First-principles data

La$_8$Bi$_2$AsP$_3$Te$_2$ [C2/m] was studied in GGA-PBEsol, where its electronic density of states near the Fermi level (within about 0.4 eV) equals 0.348 states/eV per atom, its polycrystalline shear modulus in the Voigt-Reuss-Hill approximation equals 36.62 GPa, its Young's modulus (Voigt–Reuss–Hill average) equals 92.90 GPa, its highest zone-center phonon frequency of the computed cell equals 240.1 1/cm, its mixing energy relative to La$_4$BiAs$_2$Te and La$_4$BiP$_2$Te in the P2/m structure equals 1.053 meV/atom and its ν$_{VRH}$ equals 0.268.

Within PET-MAD-S 1.6+D3(BJ) (machine-learned potential), a free-standing 2D crystal of CdAt$_2$ [R-3m] (thickness of 4 layers) is found to have a cleavage energy E$_{cl}$ of 0.28 J/m2.

A neutral Li vacancy (8-fold site) in Li9NS3 [Pm-3m] (52-atom cell, from the pure elements) was studied in DFT-LDA (remark: doubtful: it includes the strain energy of another functional's geometry), where its E$_{form}$ equals 1.99 eV.

A (100)-oriented film of BaPdInSn$_2$ (≈10-Å-thick layer with the outermost In substituted by Cd, indices in the ordered crystal's lattice basis) was studied in GGA-PBEsol, where its vacuum work function equals 3.64 eV.

A Cu$_{\mathrm{Ge}}$ center in La$_4$GeAs$_2$ [I-42d] (1 of 4 replaced) was studied in GGA-PBEsol, where its substitution energy equals 2.12 eV.

The (110) surface of Pt2Ni5Ga2 [C2/m] (13.5 Å film) was studied in GGA-PBEsol, where its electronic density of states near the Fermi level (within about 0.2 eV) equals 1.286 states/eV per atom.

the Sr$_3$MgIn$_2$ (110) surface [P4/mmm] (5.7-Å-thick slab) was studied in r²SCAN+SOC, where its electronic density of states near the Fermi level (within about 0.2 eV) equals 0.922 states/eV per atom.

V$_2$Nb$_2$C$_3$Si [P3m1] was studied in r²SCAN+SOC, where its formation enthalpy equals -0.59 eV atom⁻¹.

Within HSE, the (10-10) surface of cesium hexachlorostannate(IV) (Cs$_2$SnCl$_6$) [P-3m1] (18.7-Å-thick slab) is found to have a calculated E$_{gap}$ of 4.18 eV. Measurements on bulk Cs2SnCl6 (Fm-3m) find an optical gap of 4.39 eV (powder, UV-vis absorption edge).

Within r²SCAN+D4, ordered AlP$_{0.8}$As$_{0.2}$ [Cm] is found to have a hole conductivity effective mass (directional harmonic mean) of 0.384 m_0.

the Ag$_2$HgGeSe$_3$Te (010) surface [Cm] (8.4-Å-thick slab) was studied in HSE12, where its electron affinity χ equals 4.19 eV.

Within HSE, the Zr$_2$PdAl$_2$ (100) surface [P4/mbm] (9.7-Å-thick slab) is found to have a calculated E$_{gap}$ of 0.00 eV.

A Cd$_{\mathrm{Al}}$ center in V$_2$Ir$_3$Al [P4/mmm] (1 of 4 replaced) was studied in r²SCAN+SOC (remark: doubtful), where its substitution energy equals 2.91 eV.

The (0001) surface of molybdenum digermanide (MoGe$_2$) [P6$_2$22] (9.0-Å-thick slab) was studied in HSE, where its calculated E$_{gap}$ equals 0.00 eV. Experimentally, bulk MoGe2 (phase not stated) has a band gap of 0 eV (metallic, no gap).

the NpSi (001) surface [Cmcm] (17.0-Å-thick slab) was studied in r²SCAN+SOC, where its electronic density of states near the Fermi level (within about 0.2 eV) equals 1.948 states/eV per atom.

the YPtAg$_2$ (100) surface [I4/mmm] (4.0-Å-thick slab) was studied in WC, where its electronic density of states near the Fermi level (within about 0.2 eV) equals 0.677 states/eV per atom.

A neutral Nb-on-Mo antisite (site 2 of 4) in NbMo15 [Pm-3m] (32-atom cell) was studied in r²SCAN, where its mean radial shift ⟨Δr⟩ of the defect's first neighbours (negative if inward) equals 0.021 angstrom and its maximum atomic displacement in the host lattice equals 0.021 angstrom.

the Ta$_3$W$_4$Mo (110) surface [P4/mmm] (11.3-Å-thick slab) was studied in PET-OMAD-S (machine-learned potential), where its surface energy per unit area equals 3.16 J/m2.

A neutral V$_{\mathrm{Te}}$ center (site 1 of 5) in ordered Mg$_{0.8}$Cd$_{0.2}$Te [R3m] (30-atom supercell, referenced to the pure elements) was studied in DFT-LDA (remark: doubtful: it includes the strain energy of another functional's geometry), where its E$_{form}$ equals 3.47 eV.

Within r²SCAN, a neutral Au-on-Al antisite in YAu8Al4 [P-1] (26-atom cell) is found to have an electronic density of states near the Fermi level (within about 0.4 eV) of 0.335 states/eV per atom.

Within r²SCAN+rVV10, a neutral Va$_{\mathrm{N}}$ center in V$_3$N$_2$ [R-3c] (40-atom simulation cell, V-rich chemical potentials) is found to have an E$_{form}$ of -0.30 eV.

Bi4TeSe3S2 [Cm] was studied in Hartree-Fock (remark: doubtful: it includes the strain energy of another functional's geometry), where its mixing energy relative to Bi$_2$Te$_2$S and Bi$_2$Se$_2$S in the C2/m structure equals 2.322 meV/atom.

Ba$_4$Pd$_3$ [I-43d] was studied in optPBE-vdW, where its electronic density of states near the Fermi level (within about 0.4 eV) equals 0.570 states/eV per atom.

SnGe3Se3S [Amm2] was studied in PET-OMat-S (machine-learned potential), where its volume equals 23.9 A^3/atom.

the ordered BaSe$_{0.5}$Te$_{0.5}$ (11-20) surface [R-3m] (4.8-Å-thick slab) was studied in PBEsol+D3, where its electron affinity χ equals 1.11 eV.

Within HSE, the YScFe$_2$CGe$_2$ (010) surface [Cm] (3.9-Å-thick slab) (remark: doubtful: it includes the strain energy of another functional's geometry) is found to have a surface energy per unit area of 1.99 J/m2.

Within HSE, a neutral Ag$_{\mathrm{i}}$ center in Mg$_4$Pt$_2$Ag [R-3m] (simulation box of 28 atoms) is found to have an electronic density of states near the Fermi level (within about 0.4 eV) of 0.292 states/eV per atom.

the CsRh$_2$As$_2$ (100) surface [I4/mmm] (8.0-Å-thick slab) was studied in r²SCAN, where its average distance from each atom to its closest neighbor equals 2.669 angstrom, its height difference between the highest and lowest nuclei in the film equals 6.562 angstrom and its closest atom–atom distance equals 2.329 angstrom.

Within HISS, Ni$_8$Al [I4/mmm] is found to have a magnetization M of 0.61 Bohr magnetons per atom.

Within HSE, the ScPd$_7$As$_2$ (100) surface [I4/mmm] (4.0-Å-thick slab) is found to have an electronic density of states near the Fermi level (within about 0.2 eV) of 0.320 states/eV per atom.

Within HSE, Ba$_2$CaMgGe$_2$ [Pmc2$_1$] is found to have a formation enthalpy of -0.59 eV atom⁻¹.

Within MS0, a Cl$_{\mathrm{Se}}$ center in BaAg$_2$SiS$_3$Se [Cm] (1 of 4 replaced) is found to have a calculated maximum gap around the Fermi energy of 0.859 eV and a calculated energy of the lowest unoccupied state relative to the highest occupied state of 0.000 eV.